monoclinic AgMo3 (P2/m, no. 10) by RPBE -> volume 16.5 Å³/atom
La2O2Se (P-3m1), -2% uniaxial strain along [0001] by PET-OMat-S (machine-learned potential) -> volume 20.8 Å³/atom [experiment: unstrained La2O2Se (P-3m1): volume 20.44 Å³/atom (diffraction)]
monoclinic InKP2S7 (C2, no. 5), +3% (010) biaxial strain, out-of-plane dimension fixed by DFT (PBEsol) -> energy relative to the unstrained cell 5.394 meV/atom, mean in-plane stress, positive in tension 1.143 GPa
cubic LiCNi3 (Pm-3m, no. 221), with the lattice vectors of MgCNi3 by r²SCAN+rVV10 -> magnetic moment 0.18 μB/atom
tetragonal Al2PAs (P-4m2, no. 115) by DFT-LDA -> volume 21.1 Å³/atom
orthorhombic Ta2O5 (Pmmn, no. 59), (001)-plane biaxial strain: +1.5% by DFT (PBEsol) -> calculated band gap 2.14 eV [experiment: unstrained Ta2O5 (phase not stated): band gap 4.0 eV (approximate)]
Pb2ZrSnO6 (Fm-3m) by DFT (PBE) -> formation energy -1.93 eV/atom
YNbSe2Te2 (P-6m2), at 8 GPa by optB88-vdW -> density of states within about 0.2 eV of the Fermi level 0.925 states/eV per atom